As measured, BaZrO3 (Pm-3m) at ambient pressure has a volume of 14.73 Å³/atom (diffraction). DFT (LDA) predicts that cubic BaZrO3 (at 3 GPa) has a volume of 14.1 Å³/atom.

DFT-PBEsol gives ordered ZnS0.5Se0.5 in P3m1 a volume of 20.8 Å³/atom.

As measured, unstrained ZrSiTe (P4/nmm) has a volume of 21.58 Å³/atom (diffraction). PBE+D3(BJ) predicts that ZrSiTe in P4/nmm (-3% [110] uniaxial strain) has a volume of 20.3 Å³/atom.

rev-vdW-DF2 predicts that MnBi2Se2Te2 in R3m (biaxially strained by -1% in the (0001) plane) has a volume of 28.5 Å³/atom.

DFT-PBE predicts that CdAlInTe4 in I-4 has a volume of 35.4 Å³/atom.

DFT-r2SCAN predicts that BaPbTi2O6 in Amm2 has a volume of 12.8 Å³/atom.

DFT-PBEsol predicts that V3Mn3Si2 in Pm has a volume of 11.4 Å³/atom.

DFT-PBEsol predicts that Tl2SnPbI6 in P4/mmm has a volume of 46.0 Å³/atom.

PBE+U gives Gd2Rh5B4 in Fmmm a volume of 13.8 Å³/atom.

PET-OMat-S (machine-learned potential) gives ordered Sr0.5Ca0.5RuO3 in I-42m (+1.5% [110] uniaxial strain) a volume of 12.1 Å³/atom.

Experiment gives unstrained FeBO3 (R-3c) a volume of 8.95 Å³/atom (diffraction). MACE-MPA-0 (machine-learned potential) gives calcite-type FeBO3 (+1.6% [0001] uniaxial strain) (remark: not the ground state) a volume of 9.4 Å³/atom.

When unstrained WSe2 (P63/mmc) is measured, the volume is 20.26 Å³/atom (diffraction). PET-OMAD-S+D3(BJ) (machine-learned potential) predicts that 2H-WSe2 (biaxially strained by +0.8% in the (0001) plane) has a volume of 19.1 Å³/atom.

PET-OMat-S (machine-learned potential) predicts that In2GaSb3 in Pm (+3% uniaxial strain along [001]) has a volume of 34.9 Å³/atom.

DFT-PBEsol predicts that Pt2Ni2GeSi3 in Pm (+2% uniaxial strain along [100]) has a volume of 13.7 Å³/atom.

As measured, unstrained Sb2SeTe2 (R-3m) has a volume of 30.32 Å³/atom (302 K, diffraction). PBE+D3(BJ) gives tetradymite-type Sb2SeTe2 in R-3m (biaxially strained by +0.75% in the (0001) plane) a volume of 29.9 Å³/atom.

PET-OMat-S (machine-learned potential) gives HfMoN2 in P-3m1 (P-3m1 ordered phase, 8% dissimilar pairs) a volume of 11.1 Å³/atom.